Computed values

tetragonal Li2BaS2 (I4/mmm, tetragonal) | r2SCAN+rVV10 | E_f -1.9 eV/atom
tetragonal ScPt5Ge (P4/mmm, tetragonal), (113) surface plane | DFT-r2SCAN | work function φ 5.0 eV
Pb2LuTaO6 (Fm-3m), (110) surface | HSE06, as a correction to r2SCAN (remark: about 0.7 eV less on a face of like energy; the crystal distorts in a learned potential) | HSE06 electron affinity 2.90 eV | HSE06 E_vac − E_VBM at the most stable surface 6.38 eV
monoclinic Ag2CdSnSe2S2 (C2, monoclinic), (100) surface plane | r2SCAN+rVV10 | surface energy per unit area 0.3 J/m2
monoclinic Ba9Ca17CrO27 (Cm, monoclinic) | r2SCAN0 | computed energy band gap 3.0 eV
tetragonal lithium beryllium silicate (Li2BeSiO4) (I-4, tetragonal) | DFT-HSE06 | computed direct gap Eg^dir 8.47 eV
monoclinic La5Ta2O12 (C2/m, monoclinic) | DFT-r2SCAN | G 56 GPa | elastic modulus 148 GPa
Cu4HfTe4 (R3m) | r2SCAN+rVV10 | E_f -0.3 eV/atom
CsCl-type yttrium antimonide, (210) surface plane | r2SCAN+rVV10 (remark: perhaps lowered by a distortion) | surface energy per unit area 0.7 J/m2
stannite Cu2BeSnS4, (001) surface plane | DFT-r2SCAN | EA (semi-local DFT) 4.27 eV | ionisation energy I at the semilocal level 4.71 eV
hexagonal Li2Pt (P6/mmm, hexagonal), (10-10) surface plane, sites: 1 | RPA, on RPBE's structures | CO adsorption energy (RPA) -1.37 eV
cubic HfAu2Zn (Fm-3m, cubic) | DFT-r2SCAN | E_f -0.5 eV/atom
LaCuTeS (P21/c) | the study of doping limits (r2SCAN+rVV10, against HSE06's band edges) | n-type doping limit (E_CBM − EF) 0.29 eV | p-type doping limit above the VBM -0.49 eV
monoclinic MgCl2·2H2O (C2/m, monoclinic) | r2SCAN+rVV10 | mean atomic volume 12 Å^3/atom; vs experiment: volume = 12.65 Å³/atom (298 K, diffraction)
Magnéli phase V5O9 | r2SCANh | E_f -2.8 eV/atom; vs experiment: formation enthalpy = -3393 kJ/mol (powder, 298.15 K, combustion calorimetry)
rhombohedral PbHgO2 (R-3m, rhombohedral), (0001) surface plane, against: Si | HSE06, as a correction to r2SCAN+rVV10 (remark: a learned potential puts a cut that couldn't be used 0.32 J/m² lower; the crystal distorts in a learned potential) | ionisation energy calculated with HSE06 4.56 eV | HSE06 electron affinity 2.54 eV